DFT results

revPBE run on ZrTiSi2 (space group Pmn21), -4.5% biaxial strain in the (001) plane finished: calculated E_g = 0.0 eV
PBEsol run on magnesium bismuth titanium oxide (MgBi₂TiO₆) (space group R3̄), -3% biaxial strain parallel to (0001) finished: average volume per atom = 12 A^3/atom
PBEsol run on Cd₃Zn₂S₄Te (space group I4̄m2) (remark: without LO-TO splitting) finished: ω_max(Γ) = 294 cm⁻¹
PBE run on yttrium gallium aluminum nitride (YGa₂Al₃N₆) (space group P3m1) finished: m_e* = 0.24 mₑ
rVV10 run on VSTe (space group P3m1), at the lattice parameters of HfSTe finished: magnetic moment = 0.4 μB per atom
PBEsol run on titanium niobium carbide (TiNbC₂) (space group R3̄m) finished: calculated density = 6.535 g/cm^3, average distance from each atom to its closest neighbor = 2.179 Å, lattice parameter a = 3.096 Å, unit-cell parameter c = 15.13 Å, ⟨d⟩ from the Nb site to its 6 NNs = 2.205 Å
PBEsol run on GeSi₅C₆ (space group P3m1) finished: m_e* = 0.43 mₑ
PBE run on rhombohedral BiFeO3 (space group R3c), +1.5% biaxial strain in the (0001) plane finished: lattice parameter a = 5.703 Å, unit-cell parameter c = 13.88 Å, calculated density = 7.974 g/cm^3, average distance from each atom to its closest neighbor = 2.031 Å, shortest bond length from O to its first coordination sphere = 1.964 Å, longest center-to-vertex distance in the O coordination polyhedron = 2.530 Å; vs experiment: unstrained BiFeO3 (R3c): density 8.31 g/cm³ (polycrystal, pycnometer); unstrained BiFeO3 (R3c): a = 5.58, c = 13.872 Å (295 K, diffraction)